1T-TiSe2: calculated and measured properties

Band gap
- experiment: 0.08 eV (1T, normal (undistorted) phase, single crystal, ARPES)
- experiment: 0.08 eV (1T, normal state (1x1x1), 300 K, ARPES)
- experiment: 0.07 eV
- experiment: 0.07 eV (1T, normal state (1x1x1), 300 K, earlier equilibrium experiments)
- calculated, rVV10: 0.00 eV
- calculated, mBJ: 0.00 eV
- calculated, N12-SX: 0.00 eV
- calculated, PBE+rVV10L: 0.00 eV
- calculated, r2SCAN meta-GGA: 0.00 eV
- calculated, vdW-DF-cx: 0.00 eV
- calculated, DFT-LDA: 0.00 eV
- calculated, vdW-DF: 0.00 eV
- calculated, PBE0: 0.65 eV
- calculated, revPBE: 0.00 eV
- calculated, PBE+D3: 0.00 eV
- calculated, LDA (VWN): 0.00 eV
- calculated, DFT (PBE): 0.00 eV
- calculated, HSE06+D3: 0.00 eV

C66
- experiment: 39 GPa (trigonal, single crystal, inelastic neutron scattering)
- calculated, r²SCAN+D3: 46.9 GPa
- calculated, HSEsol: 46.9 GPa
- calculated, DFT (PBE): 36.2 GPa
- calculated, r²SCAN0: 51.6 GPa
- calculated, DFT-LDA: 48.7 GPa
- calculated, r²SCANh: 43.3 GPa
- calculated, rVV10: 39.9 GPa
- calculated, DFT (PBEsol): 44.6 GPa
- calculated, OFR2: 44.1 GPa
- calculated, vdW-DF2: 36 GPa
- calculated, r2SCAN meta-GGA: 43.5 GPa
- calculated, r²SCAN+D4: 45.4 GPa
- calculated, LAK: 43.1 GPa
- calculated, PBE0: 46.1 GPa

Lattice constant c
- experiment: 6.013 Å (powder X-ray diffraction)
- calculated, OFR2: 6.113 Å
- calculated, BEEF-vdW: 6.552 Å
- calculated, HSE06+D3: 5.815 Å
- calculated, r²SCAN0: 6.354 Å
- calculated, PBE+D3(BJ): 5.857 Å
- calculated, DFT (PBE): 6.729 Å
- calculated, r²SCAN+rVV10: 6.084 Å
- calculated, optB88-vdW: 6.083 Å
- calculated, r2SCAN meta-GGA: 6.311 Å
- calculated, HSE06 hybrid DFT: 6.709 Å
- calculated, DFT (PBEsol): 5.965 Å
- calculated, MS2: 6.376 Å
- calculated, PBE0: 6.699 Å
- calculated, DFT-LDA: 5.798 Å

C12
- experiment: 42 GPa (trigonal, single crystal, inelastic neutron scattering)
- calculated, MS2: 20 GPa
- calculated, DFT (PBE): 19.3 GPa
- calculated, r²SCAN+D3: 26.7 GPa
- calculated, r2SCAN meta-GGA: 24.6 GPa
- calculated, r²SCANh: 24.5 GPa
- calculated, BEEF-vdW: 18.1 GPa
- calculated, HSEsol: 24.9 GPa
- calculated, PBE0: 23.2 GPa
- calculated, r²SCAN0: 25.9 GPa
- calculated, vdW-DF-cx: 26.2 GPa
- calculated, r²SCAN+D3(BJ): 26.96 GPa
- calculated, rev-vdW-DF2: 25.2 GPa
- calculated, DFT (PBEsol): 25.7 GPa
- calculated, DFT-LDA: 29.21 GPa

Lattice constant a
- experiment: 3.539 Å (1T high-temperature phase, single crystal, 300 K, synchrotron single-crystal XRD)
- experiment: 3.54 Å (CdI2 type (C6))
- experiment: 3.535 Å (octahedral)
- calculated, MS2: 3.539 Å
- calculated, HSEsol: 3.494 Å
- calculated, r²SCAN+rVV10: 3.542 Å
- calculated, DFT (PBE): 3.541 Å
- calculated, HSE06 hybrid DFT: 3.551 Å
- calculated, r2SCAN meta-GGA: 3.562 Å
- calculated, vdW-DF-cx: 3.491 Å
- calculated, DFT (PBEsol): 3.471 Å
- calculated, PBE0: 3.552 Å
- calculated, optB88-vdW: 3.551 Å
- calculated, LAK: 3.618 Å
- calculated, vdW-DF2: 3.682 Å
- calculated, r²SCANh: 3.567 Å
- calculated, DFT-LDA: 3.439 Å

Volume
- experiment: 21.60 Å³/atom (diffraction)
- experiment: 21.80 Å³/atom (diffraction)
- calculated, r²SCAN+D3(BJ): 21.77 Å³/atom
- calculated, LAK: 24.09 Å³/atom
- calculated, DFT (PBE): 24.35 Å³/atom
- calculated, r2SCAN meta-GGA: 23.12 Å³/atom
- calculated, vdW-DF-cx: 20.92 Å³/atom
- calculated, vdW-DF3-opt1: 21.02 Å³/atom
- calculated, HSE06+D3: 20.19 Å³/atom
- calculated, MS2: 23.05 Å³/atom
- calculated, vdW-DF2: 24.92 Å³/atom
- calculated, PBE0: 24.4 Å³/atom
- calculated, revPBE+D3: 19.71 Å³/atom
- calculated, BEEF-vdW: 24.09 Å³/atom
- calculated, DFT (PBEsol): 20.75 Å³/atom
- calculated, HSE06 hybrid DFT: 24.43 Å³/atom

C11
- experiment: 120 GPa (trigonal, single crystal, inelastic neutron scattering)
- calculated, PBE0: 115 GPa
- calculated, DFT-LDA: 127.4 GPa
- calculated, MS2: 103 GPa
- calculated, HSE06+D3: 130 GPa
- calculated, SCAN: 112 GPa
- calculated, OFR2: 114 GPa
- calculated, r2SCAN meta-GGA: 112 GPa
- calculated, vdW-DF-cx: 117 GPa
- calculated, AM05: 102 GPa
- calculated, optB86b-vdW: 113 GPa
- calculated, r²SCAN+D4: 117 GPa
- calculated, DFT (PBE): 91.7 GPa
- calculated, DFT (PBEsol): 115 GPa
- calculated, rVV10: 106 GPa

Plasma energy
- experiment: 0.992 eV (single crystal, in the basal plane, 300 K, Drude-Lorentz fit to infrared reflectance)
- calculated, DFT-LDA: 2.924 eV
- calculated, r²SCAN+rVV10: 1.64 eV
- calculated, r²SCAN, from the optical spectrum: 1.95 eV
- calculated, PBE+D3(BJ): 2.815 eV
- calculated, r²SCAN+D4, from the optical spectrum: 1.56 eV
- calculated, r²SCAN, from the Fermi surface: 1.95 eV

Debye temperature
- experiment: 220 K (hexagonal layered, charge density wave state, ceramic, calorimetric, low-temperature heat capacity fit)
- calculated, r²SCAN+rVV10: 259 K

C33
- experiment: 39 GPa
- calculated, DFT (PBE): 4.6 GPa
- calculated, OFR2: 30.4 GPa
- calculated, r²SCANh: 22.7 GPa
- calculated, MS2: 15.4 GPa
- calculated, rev-vdW-DF2: 47.68 GPa
- calculated, revTPSS: 23.1 GPa
- calculated, DFT-LDA: 69.71 GPa
- calculated, DFT (PBEsol): 36.8 GPa
- calculated, PBE0: 4.1 GPa
- calculated, r²SCAN+D4: 34.1 GPa
- calculated, r2SCAN meta-GGA: 21.5 GPa
- calculated, vdW-DF3-opt2: 48.2 GPa
- calculated, vdW-DF2: 30.4 GPa
- calculated, rVV10: 45.6 GPa